First-principles data

Ge1 Ir1 La1 O1 [P4/nmm, No. 129] by DFT-r2SCAN → bulk modulus 101 GPa
Ca-Cu-Zn compound Ca₃Cu₄Zn₄ [I-43m, No. 217], (321) face by DFT-r2SCAN → surface energy 1.06 J/m2
Cr3Si-type V₃Pt by DFT-r2SCAN → volume 13.8 Å³/atom; vs experiment: volume = 13.89 Å³/atom (diffraction)
rhombohedral LaGaO3 [R-3c] by DFT-r2SCAN → net moment 0.00 μB/atom
Zr-Cu-Pb compound Zr₅CuPb₃ [P6₃/mcm, No. 193] by the Boltzmann equation for a metal (r²SCAN, scaled by Ziman's formula, with PBEsol's spin-orbit correction) → phonon-limited resistivity at 77 K by Ziman's formula in r2SCAN, with any correction for spin-orbit coupling 18.16 μΩ cm
F6 In1 P1 [R-3, No. 148] by DFT-HSE06 → calculated band gap 5.77 eV
magnesium cadmium telluride MgCd₄Te₅ [I-4, No. 82] by an independent-particle absorption spectrum (r²SCAN, shifted to G0W0's gap) → limiting solar efficiency of a film 30 nm thick 4.62 %, calculated height of the onset of absorption above the band gap 0.02 eV, birefringence at 589 nm 0.001, refractive index at 589 nm 2.78
Mn-Co-Ga compound Mn₃Co₃Ga₂ [P-4m2, No. 115] by Meep, on r²SCAN → wire-grid extinction ratio at 365 nm 31.1 dB, wire-grid transmittance at 365 nm 67 %